Calculated properties

Crystal; Space group; System; observed; Theory; Remark; Calculated Eg [eV]
tetragonal LiZnPO4 (lithium zinc phosphate); I-4; -2% strain applied along the [001] axis; -; PBE; -; 4.3
tetragonal Pb3ZrTi2O9; P4mm; -; -; PBEsol; -; 1.6
trigonal Mg3O2Se; P-3m1; -; -; WC; -; 0.0
trigonal TiNbAlC; P-3m1; +1.2% strain applied along the [0001] axis; -; PBE; -; 0.0
L10 AuCu; -; (001) biaxial strain, ε∥ = +1%, ε⊥ = 0; -; r2SCAN; -; 0.0
WSe3; P21/c; -; -; HSE06@PBE; doubtful: the k-mesh, or the interpolation on it, may be too coarse; 0.9
orthorhombic Zr4CN3; Cmmm; -; -; LDA; -; 0.0
W3MoSi8; P2/m; +1.6% uniaxial strain along [001]; -; PBE; -; 0.0
trigonal PbGeP2; P3m1; -1.2% (0001) biaxial strain; -; PBE0; -; 1.2
Mo4AlS8; F-43m; -0.75% biaxial strain in the (001) plane; -; PBE; -; 0.0
HfSe2; P42/nmc; -; HfSe2 (P-3m1): band gap 1.24 eV (300 K, transmittance and thermoreflectance); HSE06; -; 0.8
wurtzite gallium nitride; P63mc; -; band gap 3.44 eV (2H, direct); HSE06+D3(BJ); -; 3.0
tetragonal ordered In0.5Ga0.5As; P-4m2; with the lattice vectors of InGaSb2; In0.5Ga0.5As (alloy, F-43m): band gap 0.72 eV (polycrystal, 300 K, direct, n = 5e16 to 2.5e18 cm-3, photoconductivity); PBE+D3(BJ); -; 0.0
ZrSSe; -; sheet; -; HSE06; -; 1.5
trigonal ScGaSb2; P3m1; -; -; HSE06; -; 0.9
trigonal Na2CoGaO4; P-3m1; -; -; PBE; -; 1.0
HfSnS2Se2; P3m1; -1.2% biaxial strain in the (0001) plane; -; GW (G₀W₀@LDA); -; 0.9
CdSnO2; I4mm; -; -; LAK; -; 1.1
tetragonal Sn2HfTiO6; I4mm; -; -; HSEsol; -; 2.3
GeSSe; -; sheet, +0.8% biaxial strain in its plane; -; HSE06; -; 0.8
Sn3Ge4SeTe6; Cm; -3% biaxial strain in the (001) plane; -; PBEsol; -; 0.0
SnGeSb4Se8; P1; -; -; HSE06@PBE; doubtful: the step to a band edge, which was taken from another method's bands, may not hold here; 0.5
monoclinic MgPb4S3Se2; Cm; applied [001]–[010] shear of +4.5%; -; mBJ; -; 1.3
ZrTi3O8; C222; -; -; PW91; -; 2.2
tetragonal Cu2CdTiS4; I-42m; -; -; PBE; -; 0.7
Li4SrSe2Br2; P4/mmm; -; -; HSE06@PBE; -; 3.7
hexagonal Hf3Ti2Ge3; P63/mcm; -; -; PBE; -; 0.0
HfZrS2Se2; -; sheet; -; HSE06@PBE; -; 1.4
Hf4TiC2N3; R3m; +1.5% uniaxial strain along [0001], other dimensions held; -; PBEsol; -; 0.0
tetragonal ordered Si0.5Sn0.5; I-4m2; -; -; r2SCAN+rVV10; -; 0.0
orthorhombic ordered SnS0.5Se0.5; Amm2; at a pressure of 0.5 GPa; -; HSE06@PBE; -; 0.8
cubic KF (potassium fluoride); Fm-3m; at a pressure of 10 GPa; KF (Fm-3m) at ambient pressure: band gap 10.9 eV; GW (G₀W₀@PBE); -; 10.9